Simulation summary

1. BeAl6O10 (space group P21/c): r2SCAN0 ΔE_f -3.35 eV/atom; vs experiment: BeAl6O10 (phase not stated): formation enthalpy -1344.9 kcal/mol (298 K)
2. monoclinic Ga2S3: HSE06 a-axis length 11.347 Å, b lattice parameter 6.499 Å, cell length c 7.076 Å, unit-cell angle β 121.17 degrees; vs experiment: a = 11.117 Å (monoclinic ordered metal-deficient zinc blende, Cc setting, powder XRD, on the paper's own axes)